Computed values

* CCu2Ru2Y (P4/mmm): SevenNet-0 (machine-learned potential) minimum optical phonon frequency ω_min at the Γ point (imaginary modes negative) 57.94 cm^-1
* Co2FeMnNi8 (Fmm2): r²SCAN V/N 10.9 Å3/atom
* rock-salt cadmium sulfide (Fm-3m), uniaxial strain ε = +4.5% along [001]: HSE V/N 20.7 Å3/atom [measured: unstrained CdS (F-43m): volume 24.81 Å³/atom (diffraction)]
* CdHgTe3Zn (Pmm2): HSE calculated min. direct gap 1.073 eV